Q: What does PBEsol+D3(BJ)+U give for SrMg₂ Laves phase?
A: The density of states within about 0.4 eV of the Fermi level is 0.737 states/eV per atom.

Q: What does r²SCAN give for hexagonal CaMg₁₄Zr (P6̄m2)?
A: The density of states within about 0.4 eV of the Fermi level is 0.530 states/eV per atom.

Q: What does rSCAN give for TiMn2 (P63/mmc) (-1.5% biaxial strain in the (0001) plane)?
A: The density of states within about 0.4 eV of the Fermi level is 1.179 states/eV per atom.

Q: What does r²SCAN give for MnB2 (P6/mmm) (-0.8% biaxial strain in the (0001) plane)?
A: The density of states within about 0.4 eV of the Fermi level is 0.144 states/eV per atom and the largest spin moment on one atom is 2.790 μB.
In the lab, unstrained MnB2 (P6/mmm) shows an ordered moment of 2.6 μB (for Mn, by neutron diffraction).

Task: estimate the PBE result for hexagonal La₂Pd₄Ga₃Al₃ (P6/mmm) ((101̄0)-plane biaxial strain: +2%).
Answer: density of states within about 0.4 eV of the Fermi level 0.439 states/eV per atom and mean in-plane stress, positive in tension 3.341 GPa

Q: What does rSCAN give for orthorhombic ZrTi₂TaSi₈ (Pmm2)?
A: The density of states within about 0.4 eV of the Fermi level is 0.336 states/eV per atom.

Task: estimate the PBEsol result for monoclinic RuCo₂NiSi₈ (C2/m).
Answer: density of states within about 0.4 eV of the Fermi level 0.361 states/eV per atom

Task: estimate the PBEsol result for NaPb5 (P-421m).
Answer: density of states within about 0.4 eV of the Fermi level 0.421 states/eV per atom

Task: estimate the r2SCAN+D3(BJ) result for trigonal Pt₅SSe₆Te₃ (P3m1).
Answer: density of states within about 0.4 eV of the Fermi level 0.316 states/eV per atom

Q: What does WC give for monoclinic ZrTiTa₂Ir₄Si₄ (Pm)?
A: The density of states within about 0.4 eV of the Fermi level is 0.505 states/eV per atom.

Q: What does PBE give for rhombohedral LaFeS₃ (R3m) (pressure: 4.5 GPa)?
A: The density of states within about 0.4 eV of the Fermi level is 0.658 states/eV per atom and the largest spin moment on one atom is 2.155 μB.

Task: estimate the PBE+D3(BJ) result for monoclinic Re₂WTiTe₈ (Pm) (pressure: 1.5 GPa).
Answer: density of states within about 0.4 eV of the Fermi level 0.441 states/eV per atom